First-principles data

With G0W0 with spin-orbit coupling, we obtain for GaBe8Zn3Te12 (space group P1) a theoretical E_gap of 1.28 eV.
Calculations on IrCo6CrAs24 (space group P-1) with HSE06 yield a theoretical E_gap of 0.00 eV.
Experimentally, V4GaSe8 (F-43m) has a band gap of 0.17 eV (cubic lacunar spinel, single crystal, 300 K, infrared reflectivity). With r2SCAN, we obtain for cubic V4GaSe8 a theoretical E_gap of 0.00 eV.
Calculations on AgCs (space group Pm-3m) with HSE06 yield a theoretical E_gap of 0.00 eV.
With r2SCAN, we obtain for Pd3Al4 (space group R3) (no spin) a theoretical E_gap of 0.00 eV.
With HSE06, we obtain for La4KP3Te2 (space group R-3m) a theoretical E_gap of 0.55 eV.
Calculations on CaTl2Te2 (space group P-3m1) with HSE06 yield a theoretical E_gap of 0.74 eV.
With G0W0 with spin-orbit coupling, we obtain for Be2Ge2SbAs3 (space group C2) a theoretical E_gap of 1.00 eV.
With HSE06, we obtain for La4PoTe5 (space group Pmc21) a theoretical E_gap of 0.54 eV.
With r2SCAN, we obtain for Pd3FeV2 (space group P4/mmm) a theoretical E_gap of 0.00 eV.
With HSE06, we obtain for ZnMg2O3 (space group Cmc21) a theoretical E_gap of 4.34 eV.
Calculations on InMgAsTe (space group P3m1) with HSE06 yield a theoretical E_gap of 0.60 eV.
Calculations on Bi2MgS4 (space group Fd-3m) with HSE06 yield a theoretical E_gap of 2.31 eV.
With HSE06, we obtain for Bi3Ca13Se4I9 (space group R3) a theoretical E_gap of 2.00 eV.
With HSE06, we obtain for CaZn2MnN16H32Cl8 (space group P2/m) a theoretical E_gap of 5.04 eV.
With HSE06, we obtain for SnPbTe3 (space group Pnma) a theoretical E_gap of 0.00 eV.
With HSE06 with spin-orbit coupling, we obtain for Hf3NiS6 (space group P31m) a theoretical E_gap of 1.20 eV.
With r2SCAN, we obtain for SnTa2Zr2C3Sb (space group P3m1) a theoretical E_gap of 0.00 eV.
Calculations on perovskite-type CdGeO3 with HSE06 yield a theoretical E_gap of 2.94 eV.
Calculations on RaHo2ThO12H12 (space group P-6) with HSE06 (remark: 4f levels left out) yield a theoretical E_gap of 5.39 eV.
With HSE06, we obtain for MgAl6TcSi16O48 (space group P1) a theoretical E_gap of 2.98 eV.
Calculations on LiSr2IrO6 (space group P1) with HSE06 yield a theoretical E_gap of 0.72 eV.
With HSE06, we obtain for ScGd3O6 (space group Cmc21) a theoretical E_gap of 5.23 eV.
Calculations on Nb2O2F3 (space group C2/c) with HSE06 yield a theoretical E_gap of 1.02 eV.